How well do first-principles methods describe C2H5N3O4S2 (P212121)?

### Volume
| source | value | notes |
|---|---|---|
| r2SCAN+rVV10 | 10.48 Å³/atom | calculated |
| expt. | 10.85 Å³/atom | 120 K, diffraction |